Calculations on Mn2ReCSn (P4/mmm) with PBEsol yield a net moment of 0.53 μB/atom.
With r2SCAN, we obtain for orthorhombic perovskite NaMgF3 (under uniaxial strain of +3% in the [100] direction) a mean electron mass of 0.55 m_e.
With PBE, we obtain for Sr2ZrSnO6 (P4/mmm) a density of 5.622 g/cm³, a mean distance to the nearest neighbour of 2.236 Å, a lattice constant a of 5.844 Å, a lattice constant c of 4.162 Å and a mean distance from the Sn site to its 6 nearest neighbours of 2.064 Å.
Calculations on WMo (Imma) with EAM (force field) yield a volume of 15.9 Å³/atom.
With PBEsol, we obtain for CuPt-ordered InGaP2 (R3m) (+0.5% uniaxial strain along [0001]) a mean transverse strain of -0.109 %.
With PET-OMat-S+D3(BJ) (machine-learned potential), we obtain for LiLaSb2O7 (I-4m2) (-4.5% biaxial strain in (001), no Poisson relaxation) an energy relative to the unstrained cell of 43.89 meV/atom and a mean in-plane stress, positive in tension of -12.61 GPa.
With PBEsol, we obtain for SiC (P3m1) a lowest optical phonon at the zone centre (negative if imaginary) of 163.1 cm⁻¹, a mean electronic relative permittivity of 7.131, a long-wavelength refractive index (mean over directions) of 2.670 and a birefringence (extraordinary less ordinary index) of 0.041. Measurements on SiC (3C, F-43m) find an electronic permittivity of 6.52 (300 K). Measurements on SiC (4H, P63mc) find a refractive index of 2.712. Measurements on SiC (hexagonal (synthetic moissanite), P63mc) find a size of the birefringence of 0.043 (single crystal, at 589 nm).
With PBEsol, we obtain for a 2D form of Pb3GeSSe2Te (+0.75% uniaxial strain along the shortest lattice vector) a mean electron mass of 0.14 m_e.
Calculations on L12 Pd3Fe with MACE-MPA-0 (machine-learned potential) yield an energy of formation of -0.10 eV/atom. When it is measured, the formation enthalpy is -63.99 kJ/mol (high-temperature direct synthesis calorimetry).
With GFN1-xTB (tight binding), we obtain for GaAl6PAs6 (Cm) an elastic Debye temperature of 330.0 K.
With HSE06, we obtain for wurtzite GaN (P63mc) a calculated band gap of 3.23 eV. Experimentally, it has a band gap of 3.4 eV (wurtzite, optical).
Calculations on CsK2CrO3 (Cmcm) with r2SCAN yield a largest spin moment on one atom of 2.670 μB.
Calculations on WSnS2Te2 (P-6m2) with LDA (remark: doubtful: it includes the strain energy of another functional's geometry) yield an energy of formation of -0.17 eV/atom.
With r2SCAN, we obtain for LaAu (Cmcm) (+1% equibiaxial strain in (001)) a lowest optical phonon at the zone centre (negative if imaginary) of 58.37 cm⁻¹.
With PBE, we obtain for Co4GeSi3 (R3) an energy of formation of -0.47 eV/atom.
With PBE, we obtain for GeSi3O8 (C2/m) (+1% biaxial strain in (100), no Poisson relaxation) a mean electron mass of 0.39 m_e.